Formula & Symmetry & measured & Method & Result \\
\hline
Cu₂Ga₂O₅ & Pna2₁ & - & DFT-r2SCAN & total magnetic moment per atom 0.0 μ_B/atom \\
ordered Ba₀.₅Sr₀.₅TiO₃ & P4/mmm & Ba0.5Sr0.5TiO3 (alloy, Pm-3m): optical gap 3.2 eV (film, spin-coated at 8000 rpm on Si, annealed at 850 C, Tauc plot from reflectance); Ba0.5Sr0.5TiO3 (alloy, Pm-3m): smallest direct gap 3.96 eV (film, optical transmittance) & B3LYP & calculated direct band gap 3.76 eV; calculated band gap with SOC 3.53 eV; mass density 5.51 g/cm3; formation energy with respect to competing phases 18 meV atom⁻¹ \\
Zn₃GeO₅ & R-3m & - & DFT-r2SCAN & formation energy per atom -1.7 eV/atom \\
ordered Rb₀.₅Na₀.₅S & P-62m & - & r²SCAN+rVV10 & total magnetic moment per atom 0.0 μ_B/atom \\
Fe₃O₄F & Cmcm & - & DFT-r2SCAN & formation energy per atom -1.8 eV/atom \\
PdOsS₃ & P-1 & - & r²SCAN+rVV10 & cell volume per atom 17 A^3/atom \\
HfW₄C₅ & R-3m & - & DFT-r2SCAN & total magnetic moment per atom 0.0 μ_B/atom \\
lanthanum oxide & R-3c & La2O3 (P-3m1): cohesive energy 7.052 eV per atom (heats of formation); La2O3 (hexagonal, P-3m1): density 6.57 g/cm³ (theoretical density) & DFT-r2SCAN & mass density 6.14 g/cm3; formation energy with respect to competing phases 51 meV atom⁻¹; cohesive energy of the solid 6.91 eV/atom \\
Mn3Se2S & Cmc21 & - & r²SCAN+rVV10 & calculated bandgap 2.4 eV \\
CuTiO₂(TeO₃) & P2₁/c & - & r²SCAN+rVV10 & cell volume per atom 12 A^3/atom \\
CaMg₄Te₅ & P6₃/mmc & - & DFT-HSE06 & calculated direct band gap 2.78 eV; calculated band gap with SOC 1.74 eV \\
ordered CdTe₀.₂₅Se₀.₇₅ & Cm & - & r²SCAN+rVV10 & energy to release solid Se 1.43 eV per Se atom \\
Co₃Ni₄Ge (10-11) surface & R-3m & - & DFT-r2SCAN & surface energy per unit area 1.8 J/m² \\
Zn₃NiFe₈O₁₆ & C2 & - & r²SCAN+U & formation energy per atom -1.6 eV/atom \\
zinc oxide & P4₂/mnm & ZnO (P63mc): bulk modulus 139.9 GPa (ultrasonics) & r²SCAN+rVV10 & compression modulus 140 GPa \\
CoMn2S3 & P-4m2 & - & r²SCAN+rVV10 & formation energy per atom -0.9 eV/atom \\